DFT results

wurtzite ZnTe (P63mc) was studied in DFT (PBEsol), where its computed minimum direct band gap equals 1.266 eV. Measurements on ZnTe (P63mc) find a band gap of 2.3 eV (nanostructure, micro-photoluminescence of single nanowires at room temperature). hexagonal ScAuO₂ (P6₃/mmc, #194) (lattice fixed to that of ScAgO₂) was studied in hybrid DFT (HSE06), where its computed minimum direct band gap equals 2.979 eV. Within HSE06@PBE, trigonal HfSiC₂ (P3m1, #156) (uniaxial [11̄00] strain of +3%) is found to have a computed minimum direct band gap of 2.424 eV. Within PW91, O3-NaScO2 (R-3m) (+2% biaxial strain in the (0001) plane, other dimensions held) is found to have a computed minimum direct band gap of 4.526 eV. CsAu (Pm-3m) (+1% biaxial strain in the (001) plane, other dimensions held) was studied in RPBE, where its computed minimum direct band gap equals 1.483 eV. Within GLLB-SC, BeSO4 (I-4) (+1.2% biaxial strain in the (001) plane) is found to have a computed minimum direct band gap of 11.46 eV. Cs₂AgBiCl₆ double perovskite was studied in SCAN, where its computed minimum direct band gap equals 2.936 eV. Within GW (G0W0@PBE), 2H-SnS₂ is found to have a computed minimum direct band gap of 2.449 eV. When it is measured, the smallest direct gap is 2.88 eV (CdI2 type, single crystal, forbidden direct transitions, optical absorption).